When Ba₂SrIn₂As₄ (C2/m, #12) (+2.4% biaxial strain in the (001) plane, other dimensions held) is calculated with HSE06, the theoretical electronic band gap is 0.66 eV. We ran LDA on Ta4CoNi (Cccm) and found that its theoretical electronic band gap is 0.00 eV. We ran PBEsol on HfRuNi₄ (F4̄3m, #216) and found that its theoretical electronic band gap is 0.00 eV. We ran rVV10 on Si₃O₄ (P2₁/c, #14) and found that its theoretical electronic band gap is 0.67 eV. When Sc₂MnCo₃ (P3̄m1, #164) is calculated with r2SCAN, the theoretical electronic band gap is 0.00 eV. When Ge₄SeTe₃ (Cm, #8) (-2.4% biaxial strain in the (001) plane) is calculated with HSE06, the theoretical electronic band gap is 0.59 eV. When kesterite-type Cu₂ZnGeS₄ (-3% uniaxial strain along [110], other dimensions held) is calculated with PBEsol, the theoretical electronic band gap is 0.72 eV. Experiment gives unstrained Cu2ZnGeS4 (kesterite, I-4) an optical gap of 1.85 eV (powder, 298 K, direct-transition Tauc plot, synthesized with 5% sulfur excess, diffuse reflectance). We ran SCAN on AuSbTe (C2/m) and found that its theoretical electronic band gap is 0.00 eV. When V3Mn4Si (R-3m) (+2% uniaxial strain along [1-100], other dimensions held) is calculated with PBEsol, the theoretical electronic band gap is 0.00 eV. We ran r2SCAN on orthorhombic Ti₃Sn (+1.12% shear strain between [100] and [010]) and found that its theoretical electronic band gap is 0.00 eV. We ran WC on Al₂B₃P₄As (R3m, #160) and found that its theoretical electronic band gap is 0.37 eV. We ran AM05 on RhBi2 (C2/m) and found that its theoretical electronic band gap is 0.00 eV. Experimentally, RhBi2 (phase not stated) has a band gap of 0 eV (a metal, no gap). We ran HSE12s on C₆H₈N₂O₂ (P2₁/c, #14) and found that its theoretical electronic band gap is 3.28 eV. We ran PBEsol on Pt₂VTeSe₅ (Cm, #8) and found that its theoretical electronic band gap is 0.00 eV. We ran r²SCAN-L on FeCo₂Pd (P4/mmm, #123) and found that its theoretical electronic band gap is 0.00 eV. We ran TPSSh on Sn2PtS3Se3 (P3m1) (+1% uniaxial strain along [1-100], other dimensions held) and found that its theoretical electronic band gap is 0.85 eV. When CoNiAu₂Sn₈ (Cmmm, #65) is calculated with r2SCAN, the theoretical electronic band gap is 0.00 eV. We ran optPBE-vdW on AgCu₄CoSn₂ (Pmm2, #25) (+2% biaxial strain in the (010) plane, other dimensions held) and found that its theoretical electronic band gap is 0.00 eV. When ε-InSe (P6̄m2, #187) is calculated with HSE06+D3(BJ), the theoretical electronic band gap is 1.18 eV. Experimentally, it has a band gap of 1.31 eV (4 K, near-band-edge photoluminescence peak). We ran HSE06 on Nb₂C (P3̄m1, #164) (+0.75% biaxial strain in the (10-10) plane) and found that its theoretical electronic band gap is 0.00 eV. When unstrained NbC0.5 (alloy, orthorhombic) is measured, the band gap is 0 eV (a metal, no gap). We ran AM05 on ZnFeO₂ (Pmmm, #47) and found that its theoretical electronic band gap is 0.00 eV. We ran r²SCAN0 on Sc₂Ti₂O₇ (Fd3̄m, #227) and found that its theoretical electronic band gap is 5.00 eV. We ran PBE0-1/3 on Ga4Al4P5As3 (P3m1) and found that its theoretical electronic band gap is 2.94 eV. When Fe₅PtPdNi (Amm2, #38) is calculated with PBEsol+DMFT, the theoretical electronic band gap is 0.00 eV. When Cu₂HgHfS₃Se (Cm, #8) is calculated with HSE06, the theoretical electronic band gap is 1.51 eV. We ran WC on Mn₃Cu₃Se₈ (R3̄m, #166) (spins up-up-down) and found that its theoretical electronic band gap is 0.00 eV. When InGa₃P₄ (P3m1, #156) is calculated with GLLB-SC, the theoretical electronic band gap is 1.67 eV. When Ga₄NP₂As (Pmm2, #25) is calculated with PBEsol, the theoretical electronic band gap is 0.18 eV. We ran PBEsol+SOC on Pt₃S₂Se₂Te₂ (P3m1, #156) and found that its theoretical electronic band gap is 0.00 eV. When MgZnBiSbN₄ (Pc, #7) is calculated with mTASK, the theoretical electronic band gap is 1.62 eV. When CGeSi3 (C2/m) is calculated with BLYP, the theoretical electronic band gap is 0.00 eV. We ran B1WC on BaSrGeS4 (P21/m) (-2.4% uniaxial strain along [100]) and found that its theoretical electronic band gap is 3.66 eV.